* orthorhombic titanium monosilicide (010) [Cmmm], 8.3 Å slab: GGA-PBE work function 3.56 eV
* fct PtCo (110), 9.4 Å slab: GGA-PBEsol mean distance to the nearest neighbour 2.573 Å, distance between the film's outermost nuclei 7.486 Å, shortest distance between two atoms 2.548 Å
* FeCoO4 [P2/m]: optB88-vdW volume 9.9 Å³/atom
* trigonal NiCoRu [P3m1], point defect Au_Ru, 25% Au substitution: PW91 density of states within about 0.4 eV of the Fermi level 1.388 states/eV per atom, spin polarisation near the Fermi level -34.78 %, net spin moment of the cell 10.06 μB, largest spin moment on one atom 1.787 μB
* rock-salt chromium nitride: revPBE (remark: not the ground state) density of states within about 0.2 eV of the Fermi level 1.211 states/eV per atom, mean Fermi velocity 2.282 10⁵ m/s, spin polarisation near the Fermi level 66.38 %, largest spin moment on one atom 2.091 μB [measured: ordered moment 2.4 μB (for Cr, in the orthorhombic phase below the Néel point, by neutron diffraction)]
* monoclinic ordered HfS0.5Se1.5 [Pm], free-standing 2D crystal, layer count 2: r2SCAN+rVV10 calculated band gap 0.91 eV [measured: bulk HfS0.5Se1.5 (alloy, P-3m1): band gap 1.35 eV (300 K, optical absorption edge)]
* LiTi3S6 [P-3m1], neutral Ti vacancy (site 1 of 2), 30-atom cell: PBE+D3(BJ) mean outward shift of the defect site's first shell of neighbours -0.025 Å, largest shift of a host atom 0.057 Å
* Ti3F6Br5Cl [C2]: PBE+D3(BJ) mean distance from Cl to its nearest neighbour 2.244 Å, mean distance from Br to its nearest neighbour 2.401 Å